First-principles data

Q: What does SevenNet-l3i5 (machine-learned potential) give for Cu2GeS2Te (Imm2)?
A: The formation energy is -0.2 eV per atom.

Task: estimate the PBEsol+DMFT result for HfMnCoGe (F-43m).
Answer: largest lasting moment of a d shell in the paramagnet 0.250 μB and largest instantaneous moment of a d shell 1.810 μB

Q: What does r2SCAN+rVV10 give for TaPd (P4/nmm)?
A: The volume is 16 Å³ per atom.

Task: estimate the MACE-MPA-0+D3(BJ) (machine-learned potential) result for Cs2P2S5O (Imm2).
Answer: bulk modulus 12 GPa

Q: What does PBEsol give for LaSc3N4 (P-43m)?
A: The formation energy is -1.6 eV per atom.

Q: What does PBEsol give for rhombohedral BaTiO3 (R3m) (under biaxial strain of -1.6% in the (11-20) plane)?
A: The lowest optical phonon at the zone centre (negative if imaginary) is 63.11 cm⁻¹, the mean electronic relative permittivity is 6.284 and the long-wavelength refractive index (mean over directions) is 2.507.
In the lab, unstrained BaTiO3 (perovskite) shows a refractive index of 2.4 (optical). In the lab, unstrained BaTiO3 (tetragonal perovskite, P4mm) shows an electronic permittivity of 5.3 (single crystal, ellipsometry).

Task: estimate the r2SCAN result for CuAuZnGeSe4 (I-4).
Answer: volume 23 Å³ per atom

Q: What does SCAN give for SbAuNiSn (P3m1)?
A: The density of states within about 0.2 eV of the Fermi level is 0.394 states/eV per atom and the mean Fermi velocity is 7.607 10⁵ m/s.

Q: What does PBEsol give for Ag2SiO3 (P21/c)?
A: The formation energy is -1.3 eV per atom.

Q: What does LDA give for YVB4 (P6/mmm)?
A: The lowest optical phonon at the zone centre (negative if imaginary) is 223.5 cm⁻¹.

Task: estimate the r2SCAN result for HZnOF (Pnma).
Answer: computed smallest direct gap 3.399 eV

Task: estimate the PET-OMat-S (machine-learned potential) result for BaMgPtGe2 (I-4m2).
Answer: shear modulus (Hill average) 33.69 GPa, Young's modulus (Hill average) 85.45 GPa, elastic constant C11 101.4 GPa, elastic constant C12 35.01 GPa, elastic constant C13 47.50 GPa and elastic constant C33 90.15 GPa

Task: estimate the r2SCAN result for BaCaBiAsO6 (R3).
Answer: volume 14 Å³ per atom

Q: What does SevenNet-l3i5+D3(BJ) (machine-learned potential) give for Cd2SiO4 (C2/m)?
A: The lowest optical phonon at the zone centre (negative if imaginary) is 67.79 cm⁻¹.

Task: estimate the PBEsol result for ordered Sn0.5Ge0.25Si0.25 (Pmm2) (remark: without LO-TO splitting).
Answer: highest zone-center phonon 337 cm⁻¹

Task: estimate the MS0 result for ScGaCu2O4 (P-3m1) (1:1 superlattice).
Answer: volume 12 Å³ per atom

Task: estimate the r2SCAN+D3(BJ) result for ScZnRhO4 (Imma) (under biaxial strain of +1.5% in the (100) plane).
Answer: energy relative to the unstrained cell 4.055 meV/atom and mean in-plane stress, positive in tension 3.856 GPa

Q: What does DD-r2SCANH give for ordered In0.25Al0.75Sb (R3m)?
A: The computed smallest direct gap is 1.596 eV.

Task: estimate the rev-vdW-DF2 result for BTeF (P3m1) (remark: without LO-TO splitting).
Answer: highest zone-center phonon 1131 cm⁻¹

Task: estimate the LDA result for NiB2 (Pmmn) (remark: doubtful: it includes the strain energy of another functional's geometry).
Answer: formation energy 0.0 eV per atom

Q: What does r2SCAN give for Ba3HfZrTiO9 (P3m1)?
A: The formation energy is -3.6 eV per atom.

Q: What does PBEsol give for K2NiF4-type Sr2TiO4 (sheared by +2.4% between the [110] and [001] axes)?
A: The energy relative to the unstrained cell is 1.696 meV/atom and the shear stress is 1.694 GPa.

Task: estimate the rMS-RPBEl result for HfNi5 (F-43m).
Answer: spin polarisation near the Fermi level -40.22 % and largest spin moment on one atom 0.589 μB

Task: estimate the PBEsol result for MoZr2N (Immm) (remark: without LO-TO splitting).
Answer: highest zone-center phonon 723 cm⁻¹

Q: What does r2SCAN give for MgHgTe2 (Pmn21) (at 1 GPa)?
A: The lattice constant a is 4.590 Å, the lattice constant b is 9.112 Å, the lattice constant c is 6.459 Å, the density is 5.901 g/cm³ and the mean distance to the nearest neighbour is 2.785 Å.

Q: What does PET-OMat-S (machine-learned potential) give for BaCdSn2Se4 (C2/m)?
A: The formation energy is -0.8 eV per atom.

Q: What does r2SCAN give for ordered ZnS0.25Te0.75 (Pmm2)?
A: The volume is 26 Å³ per atom.

Task: estimate the r2SCAN+D3(BJ) result for Cu2AlGaTe4 (I-4).
Answer: volume 27 Å³ per atom

Q: What does TASK give for Ti2CoIn (F-43m) (remark: doubtful)?
A: The magnetic moment is 0.5 μB per atom.

Q: What does PBEsol give for CsLiZnS2 (C2/c)?
A: The formation energy is -1.1 eV per atom.

Task: estimate the PBEsol result for cubic perovskite BaNbO3 (Pm-3m).
Answer: volume 14 Å³ per atom
Experimentally, it has a volume of 13.18 Å³/atom (diffraction).

Task: estimate the HSE03 result for Cu2IrMg (P4/mmm).
Answer: computed band gap 0.0 eV